Simulation summary

When Ti3Cu2 (I4/mmm) (at 8 GPa) is calculated with DFT (PBEsol), the V/N is 14 Å³ per atom.
When black phosphorus is calculated with DFT-LDA, the V/N is 18 Å³ per atom. Measurements on it find a volume of 19.03 Å³/atom (293 K, diffraction).
We ran DFT (PBEsol) on the scandium ruthenium phosphide ScRu2P2 (No. 139) and found that its min. optical phonon freq. at Γ (imag. as negative) is 117.8 1/cm.
We ran PET-OMat-S (machine-learned potential) on Al2PAs (No. 166) and found that its C44 is 51.91 GPa, its Poisson's ratio (Hill) is 0.273, its longitudinal sound velocity vl (polycrystalline) is 6.357 km/s, its transverse elastic wave velocity in the polycrystal is 3.555 km/s and its Debye temperature derived from elastic moduli is 453.9 K.